| compound | space group | system | functional | result | expt. |
|---|---|---|---|---|---|
| ScHf3N4 | Pm-3m | - | the bands' velocities (r2SCAN, with PBEsol's spin-orbit correction) | plasma energy in r2SCAN, with any correction for spin-orbit coupling 8.01 eV | - |
| Ag2ZnSiS4 | I-42m | - | HSE06 hybrid DFT | theoretical least direct gap 2.48 eV | Ag2ZnSiS4 (Pc): optical gap 3.28 eV (at an unstated temperature, by diffuse reflectance spectroscopy) |
| Sr4Rh | Cmce | - | r2SCAN+rVV10 | volume 43.9 Å³ per atom | - |
| Cu2MgSiSeS3 | Cm | - | r2SCAN meta-GGA | volume 19.4 Å³ per atom | - |
| AlHf4N3 | P63/mmc | - | r2SCAN meta-GGA | ratio of the second-greatest to the greatest of the three principal plasma energies 0.93; share of sunlight that a flat surface absorbs 37 %; transmittance of daylight through a film 200 nm thick 0.00 %; plasmonic quality −ε1/ε2 at 555 nm 0.41; reflectance at 555 nm 64 %; contrast of the reflectance between polarisations at 555 nm 10 points | - |
| ScCuSi | P-62m | - | r2SCAN, from the optical spectrum | plasma energy of the free electrons 2.18 eV | - |
| NdRhCu | Pnma | (001) surface | r2SCAN meta-GGA | work function 2.90 eV | - |
| BaGe5 | Imma | (001) surface | r2SCAN meta-GGA | work function 2.04 eV | - |
| ZrMn6Ge6 | P6/mmm | - | r2SCAN+DMFT at 600 K with a fixed double counting, paramagnetic, with an assumed rate for phonons | resistivity at 600 K by DMFT 156 μΩ cm; paramagnet's Seebeck coefficient at 600 K by DMFT -4 μV/K | - |
| ZrTe5 | Cmcm | - | vdW-DF3-opt2 | theoretical band gap 0.00 eV | optical gap 0.03 eV (single crystal, 3e+16 carriers per cm³, low-carrier sample A, absorption onset well above the 6 meV band gap, optical conductivity) |
| K3Ag3P2 | R-3m | - | r2SCAN+rVV10 | volume 25.7 Å³ per atom | - |
| Li2Ti4O9 | P-3c1 | - | Boltzmann equation in r2SCAN | share of the lattice thermal conductivity that is tunnelling between modes at 300 K by the Boltzmann equation in r2SCAN 20.09 %; ratio of the best direction's lattice thermal conductivity to the worst's at 300 K by the Boltzmann equation in r2SCAN 1.11; lattice thermal conductivity in its worst direction at 300 K by the Boltzmann equation in r2SCAN 3.85 W/(m K); mean width of the phonons, as a share of their frequency, at 300 K by the Boltzmann equation in r2SCAN 3.55 %; mean lattice thermal conductivity in r2SCAN at 300 K 3.99 W/(m K) | - |